[r2SCAN+U+rVV10] nickel dinitrate(101) (No. 2): surface energy σ = 0.31 J/m²
[HSE06 hybrid DFT] TiAs2O5 (No. 4): enthalpy of formation = -1.92 eV per atom
[r2SCAN meta-GGA] PtSnTe (No. 198), H(i) center: change in cell volume induced by one extra hydrogen atom = 6.8 Å^3, Δμ_tot of the cell upon incorporation of a single H atom = 0.00 Bohr magnetons
[r2SCAN+rVV10] stannite-type Cu2CoSiS4: average volume per atom = 17.4 A^3/atom [measured: volume = 17.87 Å³/atom (diffraction)]